Calculated properties

Within DFT-HSE06, corundum-type In₂O₃ is found to have a theoretical electronic band gap of 2.74 eV. Experimentally, In2O3 (R-3c) has an optical gap of 3.7 eV (corundum (α)).
Co₃Na₃Ge₂O₁₀ (space group C2/m) was studied in DFT-r2SCAN, where its theoretical electronic band gap equals 2.14 eV.
Ti₄CdCu₃O₁₂ (space group Im-3) was studied in DFT-r2SCAN, where its ρ equals 5.66 g/cm3, its signed distance to the hull of all other phases (positive above) equals 30 meV per atom and its cohesion energy equals 5.61 eV per atom.
InBiCs₂I₆ (space group I4/m) was studied in DFT-HSE06, where its theoretical direct band gap equals 0.96 eV.
Within DFT-r2SCAN, Re₅V₃B₄ (space group P1) is found to have a volume per atom of 11.1 A^3/atom.
Within r2SCAN+rVV10, SmTlTe₂ (space group R-3m) is found to have a formation energy of -1.25 eV per atom.
La2Au (space group P-62m) was studied in DFT-r2SCAN, where its magnetization M equals 0.00 Bohr magnetons per atom.
Within DFT-r2SCAN, Ga₂CoMn₅ (space group Pmn2₁) is found to have a largest local moment of 3.63 μ_B, a μ0M of 0.00 T, an absolute DOS spin polarization at EF of 0.0 % and an energy of the lowest non-ferromagnetic order relative to the ferromagnetic state of -118 meV per magnetic atom.
Within DFT-HSE06, W3TeSe2S3 (space group P21) is found to have a theoretical electronic band gap of 1.34 eV.
Within DFT-r2SCAN, Ga₄TlNa₅ (space group I4₁/a) is found to have a volume per atom of 21.0 A^3/atom.
Within DFT-r2SCAN, GdNiC2 (space group Amm2) is found to have a formation energy of -0.39 eV per atom.
Within BEEF-vdW against the same mixture, Ca3Ga2Ge2 (space group Immm) (compare: mixture) is found to have a formation energy from competing phases (BEEF-vdW) of 1 meV per atom.
Within r2SCAN+rVV10, Gd2Cu5Ga12 (space group I4/mmm) (remark: the magnetic order is undecided) is found to have a largest local moment of 7.10 μ_B, a μ0M of 0.52 T, an absolute DOS spin polarization at EF of 4 % and an energy of the lowest non-ferromagnetic order relative to the ferromagnetic state of 1 meV per magnetic atom.
L21 InCu₂La was studied in DFT-r2SCAN, where its magnetization M equals 0.00 Bohr magnetons per atom.
Within DFT-PBE, TlTaCl6 (space group P-3m1) is found to have a formation energy of -1.33 eV per atom.
EuRu2As2 (space group I4/mmm) was studied in DFT-r2SCAN, where its magnetization M equals 1.38 Bohr magnetons per atom. Measurements on it find a saturation moment per atom of 1.352 μB (polycrystal, 2 K, SQUID magnetometry in 10 kOe).
GaNi₂OF₅ (space group I4₁md) was studied in DFT-r2SCAN, where its formation energy equals -2.27 eV per atom.
Within r2SCAN+rVV10, Bi2Mn4Se7 (space group R3m) is found to have a Se p character of the valence band edge of 73 %.
CaThF6 (space group P21/m) was studied in DFT-HSE06, where its theoretical electronic band gap equals 9.27 eV.
Ir₃Mn₃Ge₂B (space group P-62m) was studied in DFT-r2SCAN (remark: the magnetic order is undecided), where its magnetization M equals 0.00 Bohr magnetons per atom.
Within DFT-r2SCAN, AlMn₃H (space group P4mm) (element: H) is found to have an avg. E_bind of H in the lattice of 0.40 eV per atom, a ΔV/V0 on H insertion (V0 = volume of the H-free host) of -1.6 %, an energy above competing phases after complete H removal of 24 meV per atom, an unsigned volumetric swelling due to its hydrogen content of 1.6 % and an average H binding energy of 0.40 eV.
Within a study of an altermagnet's splitting in HSE06 (with r2SCAN's k-mesh correction), Cu₂Li₂F₇ (space group Cc) (remark: from a coarse k-mesh) is found to have a mean AM spin splitting at the HSE06 level of 0.227 eV.
Within DFT-PBE, ThCr2Si2-type Co₂LaP₂ (space group I4/mmm) is found to have a magnetization M of 0.18 Bohr magnetons per atom. Measurements on it find a saturation moment per atom of 0.156 μB (tetragonal, magnetic measurement).
Within DFT-PBE, SnPtLaNa (space group F-43m) is found to have a theoretical electronic band gap of 0.41 eV.
Within DFT-PBE, Pt₈Dy₃Sb₄ (space group P-43m) is found to have a ρ of 14.02 g/cm3, a signed distance to the hull of all other phases (positive above) of 167 meV per atom and a density of states at the Fermi level of 0.54 per eV per atom.
Within r2SCANh, Lu3TaO7 (space group P21/c) is found to have a theoretical electronic band gap of 5.02 eV.
Within DFT-r2SCAN, NaSbSe₂ (space group P2₁/c) is found to have a ρ of 4.62 g/cm3, a signed distance to the hull of all other phases (positive above) of -54 meV per atom and a cohesion energy of 2.92 eV per atom. Measurements on NaSbSe2 (β, NaCl type, high-temperature modification, Fm-3m) find a density of 4.68 g/cm³ (directly measured, not X-ray density).
V12O29(O2) (space group Pm) was studied in r2SCAN+U, where its ρ equals 3.30 g/cm3 and its signed distance to the hull of all other phases (positive above) equals 34 meV per atom.
Within DFT-PBE, In₂CuPd₂Tb (space group P-3m1) is found to have a ρ of 9.70 g/cm3 and a density of states at the Fermi level of 0.25 per eV per atom.
Within r2SCAN+rVV10, GdBaI₅ (space group C2/c) is found to have a formation energy of -1.70 eV per atom.
Within r2SCAN+D4, LuSBr (space group Pmmn) is found to have a formation energy of -2.24 eV per atom.
Cu₃BaO₄ (space group Cmmm) was studied in r2SCAN+rVV10, where its formation energy equals -1.33 eV per atom.